DFT results

| Crystal | Space group | Theory | Cell volume per atom [Å^3/atom] | expt. |
|---|---|---|---|---|
| Ca2MgCu3Ga4 | P-4m2 | r²SCAN | 18 | - |
| La6PtBi2 | P-62m | r2SCAN+rVV10 | 32 | - |
| Pr2Ni7P4 | Pmn21 | r²SCAN | 14 | volume = 13.99 Å³/atom (diffraction) |
| TlFe2AuCl8 | P-1 | r2SCAN+U+rVV10 | 27 | - |
| MgCoP2O7 | P21/c | r2SCAN+U | 11 | - |
| SrCaCuTe3 | Cmcm | r2SCAN+rVV10 | 30 | - |
| Tl2HgO2 | P21/c | r2SCAN+rVV10 | 21 | - |
| BaAu4Al4 | P42/nmc | r²SCAN | 20 | - |